Computed values

| Compound | Symmetry | System | Functional | Remark | Calculated band gap [eV] | experiment |
|---|---|---|---|---|---|---|
| Cs<sub>2</sub>Te | Fm-3m, cubic | - | rSCAN | - | 2.11 | Cs2Te (Pnma): band gap 3.3 eV |
| Rb<sub>2</sub>NaRhI<sub>6</sub> | P-3m1, trigonal | - | DD-r2SCANH | - | 3.15 | - |
| In2GaAlAs4 | Cm | - | B1WC | - | 0.88 | - |
| CrIrSe | Cmcm, orthorhombic | on the lattice of CrIrTe | HSE12 | - | 0.00 | - |
| Mg2ZnO3 | Immm | +1.6% uniaxial strain along [001], other dimensions held | DFT-r2SCAN | - | 3.49 | - |
| AgLa | Pm-3m, cubic | on the lattice of MgLa | HSE03 | - | 0.00 | unstrained AgLa (Pm-3m): band gap 0 eV (a metal, no gap) |
| La<sub>2</sub>Cu<sub>2</sub>SbP | P-6m2, hexagonal | - | DFT-HSE06 | - | 0.00 | - |
| InGeTe | R-3m, rhombohedral | - | vdW-DF2 | - | 0.00 | - |
| Sn<sub>3</sub>BiSbSe<sub>6</sub> | P312, trigonal | - | DFT-HSE06 | - | 0.00 | - |
| ZnAl<sub>2</sub>GeO<sub>6</sub> | P-3m1, trigonal | - | DFT (LDA) | - | 0.00 | - |
| YVS4 | P-1 | at 3 GPa | HSE06+D3 | - | 2.17 | - |
| WCoCu | Imm2, orthorhombic | - | DFT-r2SCAN | - | 0.00 | - |
| Y<sub>4</sub>Au<sub>3</sub>Li | P4/mmm, tetragonal | +2.4% biaxial strain in the (001) plane, other dimensions held | DFT-r2SCAN | - | 0.00 | - |
| SrLa | P-3m1, trigonal | - | DFT-HSE06 | - | 0.00 | - |
| H<sub>6</sub>O<sub>2</sub>ICl | R3m, rhombohedral | - | vdW-DF-C09 | doubtful: it relaxed to a cell whose proportions differ from the given one's by over 8% | 4.74 | - |
| β-SrCN<sub>2</sub> | - | +1.8% shear strain between [11-20] and [0001] | DFT-HSE06 | - | 4.37 | - |
| ScPdZn | Cmcm | - | DFT-HSE06 | - | 0.00 | - |
| SrCa2Ag2Zn | C2/m | - | HSE12 | - | 0.00 | - |
| rock-salt BaSe | Fm-3m | - | GAM | - | 2.12 | band gap 3.6 eV |
| GeSe | I4/m | - | optPBE-vdW | - | 0.92 | GeSe (Pnma): band gap 1.0 eV (single crystal, optical absorption) |
| Sr<sub>2</sub>TeBr<sub>2</sub> | R-3m, rhombohedral | +2.25% uniaxial strain along [0001] | GLLB-SC | - | 5.14 | - |
| In<sub>3</sub>Al<sub>2</sub>PSb<sub>4</sub> | R3m, rhombohedral | +3% biaxial strain in the (0001) plane, other dimensions held | DFT-HSE06 | - | 0.16 | - |
| InGa<sub>3</sub>PAs<sub>3</sub> | Pmm2, orthorhombic | - | DFT-HSE06 | - | 1.24 | - |
| TiPt<sub>2</sub>Se<sub>3</sub>Te<sub>3</sub> | P3m1, trigonal | - | HSE12+SOC | - | 0.00 | - |